First-principles data

ZnNi2Co2La (Ama2) by optB88-vdW (remark: doubtful: it includes the strain energy of another functional's geometry) -> energy of formation -0.2 eV per atom
Al2PAs (R3m), S substituting for As, 1 in 7 by PBE+D3 -> computed widest gap near the Fermi level 1.524 eV, computed gap between filled and empty levels 0.000 eV
(100)-oriented Al3CuLa surface (I4mm), 6.4 Å thick film by r²SCAN -> work function 3.8 eV
(001)-oriented lutetium tantalate surface (P2/c), 10.5 Å thick film by GGA-PBE -> mean distance to the nearest neighbour 1.952 Å, distance between the film's outermost nuclei 9.650 Å, shortest distance between two atoms 1.838 Å
In2GaPAs2 (P3m1), (11-20) surface, 6.3 Å film by SevenNet-0 (machine-learned potential) -> surface energy 0.5 J/m²
MnP-type platinum silicide by GGA-PBEsol -> density of states within about 0.2 eV of the Fermi level 0.225 states/eV per atom
(100)-oriented AlVLi2O4 surface (Pmmn), 10.1 Å thick film by r²SCAN+D3(BJ)-ATM -> largest spin moment on one atom 1.454 μB
InY5N6 (C2/m) by GGA-PBE -> energy of formation -1.4 eV per atom
Mo2TaN3 (Pmm2) by GGA-PBE -> lattice constant a 2.902 Å, lattice constant b 8.604 Å, lattice constant c 5.029 Å
orthorhombic germanium monosulfide (Pnma), nanosheet, 3-layer slab by DFT-LDA -> electron affinity 3.7 eV [experiment: GeS (Pnma): electron affinity = 4.11 eV (photoemission ionisation energy minus band gap)]
(11-20)-oriented ordered Mg0.5Hg0.5Se0.5Te0.5 surface (P3m1), 6.7 Å thick film by GGA-PBEsol -> surface energy 0.3 J/m²
ZrTaC2 (R-3m) by r²SCAN -> density of states within about 0.4 eV of the Fermi level 0.261 states/eV per atom
ordered MgSn0.5Si0.5O3 (R3), neutral O interstitial, supercell of 40 atoms by GGA-PBEsol -> computed widest gap near the Fermi level 2.928 eV, computed gap between filled and empty levels 2.928 eV
(110)-oriented rocksalt cesium iodide surface, 11.1 Å thick film by MACE-MPA-0 (machine-learned potential) -> surface energy 0.2 J/m²
HfZr3CN3 (Amm2), neutral N interstitial, 32-atom cell by GGA-PBEsol -> largest shift of a host atom 0.210 Å
(11-20)-oriented SnPbSSe surface (R3m), 8.4 Å thick film by HSE06@PBE -> ionization potential 4.7 eV
(110)-oriented rocksalt scandium mononitride surface (Fm-3m), 8.0 Å thick film by GGA-PBE -> work function 3.1 eV
(100)-oriented niobium arsenide surface (I41md), 8.6 Å thick film by SCAN -> computed band gap 0.0 eV [experiment: bulk NbAs (I41md): band gap = 0 eV (a metal, no gap)]
Mg2Zn2SnSiO8 (Imm2) by AM05 (remark: doubtful) -> hole mass (harmonic mean over directions) 2.117 m_e
BaPb2Zr2TiO9 (P3m1) by MACE-MPA-0+D3(BJ) (machine-learned potential) (remark: doubtful: the cell and its end members may not have kept one structure) -> energy of mixing from Pb3Zr2TiO9 and Ba3Zr2TiO9 in the P3m1 structure 6.273 meV/atom
ordered ZnTe0.5Se0.5 (Cm) by GGA-PBEsol -> volume 25 Å³ per atom
Hf2N2O (I4/mmm), neutral N interstitial, 25-atom cell by GGA-PBE -> net spin moment of the cell 1 μB, largest spin moment on one atom 0.582 μB
silver tetrachloroaluminate (C2/m), nanosheet, layer count 1 by DFT-LDA (remark: doubtful: it includes the strain energy of another functional's geometry) -> energy of formation -1.3 eV per atom
(10-10)-oriented AlSc2Ga3N6 surface (P31m), 14.8 Å thick film by GGA-PBEsol -> electron affinity 2.2 eV